DFT results

Task: estimate the PBEsol result for the (010) surface of Sr2Bi2O2S3 (space group C2/m) (film thickness 5.9 Å).
Answer: electron affinity χ 3.5 eV

Task: estimate the r2SCAN result for a sheet of InGa5Te3Se3 (remark: doubtful).
Answer: electron affinity χ 3.5 eV

Q: What does HSE06 give for the (110) surface of SnGe3 (space group Imm2) (H-passivated thin film, t = 11.9 Å)?
A: The electron affinity χ is 3.6 eV.

Task: estimate the PBEsol result for the neutral O vacancy (site 1 of 3) in a sheet of PdN2O6 (36 atoms/cell) (remark: doubtful).
Answer: electron affinity χ 5.3 eV

Q: What does r2SCAN give for a (10-11)-oriented film of Rb2HfCl6 (~12 Å slab cut parallel to {111} of the cubic parent structure, with Cs occupying the outermost Rb sites)?
A: The electron affinity χ is 2.3 eV.

Experimentally, ZrSe2 (P-3m1) has an electron affinity of 5.02 eV ((001) face, photoemission threshold minus known band gap).
Q: What does LDA give for a free-standing 2D crystal of ZrSe2 (space group P-6m2) (N = 3 layers)?
A: The electron affinity χ is 5.9 eV.

Task: estimate the r²SCAN+SOC result for a sheet of W2SeTe3 (space group Cm) (2 layers) (remark: doubtful).
Answer: electron affinity χ 3.5 eV

Q: What does PBEsol give for the (11-20) surface of GaPbIO6 (space group P312) (5.2 Å film)?
A: The electron affinity χ is 4.7 eV.

Task: estimate the r²SCAN+D3(BJ)-ATM result for the (11-20) surface of Cd3Hg2SeTe4 (space group R3m) (film thickness 6.8 Å).
Answer: electron affinity χ 3.9 eV

Q: What does r2SCAN give for the (110) surface of SrTcO3 (space group C2/m) (film thickness 10.4 Å)?
A: The electron affinity χ is 3.0 eV.

Task: estimate the r2SCAN result for the (11-20) surface of InGa4As2Sb3 (space group R3m) (film thickness 6.4 Å).
Answer: electron affinity χ 4.5 eV

Q: What does r2SCAN give for the (11-20) surface of RbTlZn2Sb2 (space group P-3m1) (film thickness 6.8 Å)?
A: The electron affinity χ is 3.1 eV.

Task: estimate the HSE06 result for the (100) surface of LaY4As5 (space group C2/m) (film thickness 11.9 Å) (remark: doubtful: this k-mesh is coarse for a metal).
Answer: electron affinity χ 3.8 eV

Task: estimate the PBEsol result for the (11-20) surface of NaLiZnTe2 (space group P3m1) (film thickness 13.3 Å).
Answer: electron affinity χ 3.2 eV

Task: estimate the vdW-DF-cx result for a sheet of Ge2PtS2Te2 (space group C2/m) (3 layers).
Answer: electron affinity χ 5.2 eV

Task: estimate the HSE12s result for the (010) surface of AgMnO4 (space group P21/c) (film thickness 4.2 Å).
Answer: electron affinity χ 5.6 eV

Task: estimate the HSE06 result for the (001) surface of LiLuS2 (space group I41/amd) (film thickness 8.1 Å).
Answer: electron affinity χ 2.8 eV

Task: estimate the r²SCAN+D4+SOC result for the (11-20) surface of BaSrNCl (space group R3m) (film thickness 15.7 Å).
Answer: electron affinity χ 1.1 eV

Q: What does HSE12 give for the (11-20) surface of RuO3 (space group P6322) (film thickness 7.1 Å) (remark: doubtful)?
A: The electron affinity χ is 7.1 eV.

Task: estimate the SCAN+rVV10 result for the (110) surface of BaCrO4 (space group I41/amd) (film thickness 11.1 Å).
Answer: electron affinity χ 4.3 eV

Q: What does r²SCAN+D3(BJ) give for a sheet of NpSeO5 (space group P21/m) (2 layers)?
A: The electron affinity χ is 5.7 eV.

Q: What does rev-vdW-DF2 give for a free-standing 2D crystal of At2Br (space group C2) (N = 4 layers)?
A: The electron affinity χ is 5.2 eV.

Q: What does r²SCAN+D3(BJ)+SOC give for the (11-20) surface of BaCa2Br6 (space group P-31m) (film thickness 14.7 Å)?
A: The electron affinity χ is 2.2 eV.

Task: estimate the PBEsol result for the (001) surface of Na2ThAg2Se4 (space group C2/m) (film thickness 13.9 Å).
Answer: electron affinity χ 2.6 eV